As measured, unstrained SiO2 (P42/mnm) has an optical gap of 8.75 eV (single crystal, 290 K, optical absorption threshold).
Task: estimate the DFT (PBE) result for SiO2 (P6_222, No. 180) ((10-10) in-plane biaxial strain of +3%).
Answer: calculated Eg^dir 5.830 eV

Q: What does DFT (PBE) give for YSc2InN4 (I-4m2, No. 119) ((001) in-plane biaxial strain of +2%)?
A: The calculated Eg^dir is 0.748 eV.

Task: estimate the PBE0 result for HfZr3O8 (Pmm2, No. 25).
Answer: calculated Eg^dir 6.732 eV

Experiment gives GaP0.5As0.5 (alloy, F-43m) a smallest direct gap of 2.04 eV (polycrystal, 1e+17 carriers per cm³, 300 K, electroreflectance).
Q: What does HSE03 give for CuPt-ordered Ga2PAs?
A: The calculated Eg^dir is 1.719 eV.

Task: estimate the HSEsol result for Al5As4Sb (I-4m2, No. 119) ((001) in-plane biaxial strain of +0.5%).
Answer: calculated Eg^dir 1.839 eV

Task: estimate the HSE06 hybrid DFT result for Cs2RbPb3I9 (P-3m1, No. 164).
Answer: calculated Eg^dir 1.964 eV

Task: estimate the mBJ result for BiPb2TaO6 (Fm-3m).
Answer: calculated Eg^dir 1.973 eV

Task: estimate the HSE06@PBE result for RbKCa2F6 (Fm-3m, No. 225).
Answer: calculated Eg^dir 8.564 eV

Q: What does HSE06@PBE give for Mo4SSe7 (P3m1, No. 156) ((0001) in-plane biaxial strain of -3.6%)?
A: The calculated Eg^dir is 1.795 eV.

Task: estimate the DFT (PBE) result for In3AlN4 (C2/m) (+1% uniaxial strain along [010]).
Answer: calculated Eg^dir 0.651 eV

Task: estimate the HSE06@PBE result for WMo3Te8 (P-6m2, No. 187).
Answer: calculated Eg^dir 1.363 eV

Task: estimate the rev-vdW-DF2 result for Zn3SeTe2 (I-4m2, No. 119) (+2.4% strain along [001], no Poisson relaxation).
Answer: calculated Eg^dir 0.863 eV

Q: What does DFT-LDA give for SnPb3Se3Te (Pm, No. 6) (remark: doubtful: the gap is so narrow that the bands may be crossed or inverted)?
A: The calculated Eg^dir is 0.080 eV.

Task: estimate the DFT-LDA result for ZnBAlS4 (I-4).
Answer: calculated Eg^dir 2.930 eV

Q: What does DFT (PBE) give for perovskite KMgH3 (ε_biax = +1.5% in the (001) plane, all other strains zero)?
A: The calculated Eg^dir is 4.325 eV.

Q: What does HSE06 hybrid DFT give for In4GaAlP6 (Cm, No. 8) (uniaxial strain ∥ [100]: -3%)?
A: The calculated Eg^dir is 1.925 eV.

As measured, YNbO4 (monoclinic fergusonite, C2/c) at ambient pressure has a band gap of 4.55 eV (powder, UV-vis diffuse reflectance).
Q: What does HSE06@PBE give for tetragonal YNbO4 (I4_1/a, No. 88) (pressure: 5 GPa)?
A: The calculated Eg^dir is 6.106 eV.

Q: What does HSE06 hybrid DFT give for Ge5Si (P-62m)?
A: The calculated Eg^dir is 0.493 eV.

Task: estimate the GW (G0W0@PBE) result for BaSrZr2O6 (P4/mmm, No. 123) (under +6.75% shear between [100] and [001]).
Answer: calculated Eg^dir 4.607 eV

Q: What does HSEsol give for In3AlGa2P3As3 (P31m) (+0.5% biaxial strain in the (0001) plane)?
A: The calculated Eg^dir is 0.579 eV.

Task: estimate the DFT (PBE) result for zinc-blende SnC (F-43m, No. 216).
Answer: calculated Eg^dir 0.724 eV

Q: What does DFT (PBEsol) give for Cd2SeTe (P-4m2, No. 115)?
A: The calculated Eg^dir is 0.402 eV.

Measurements on unstrained LiZnAs (F-43m) find a band gap of 1.51 eV.
Q: What does GW (G0W0@PBE) give for LiZnAs (F-43m) (on the lattice of LiZnP)?
A: The calculated Eg^dir is 1.869 eV.

Q: What does HSEsol give for Al2PAs (P3m1)?
A: The calculated Eg^dir is 2.889 eV.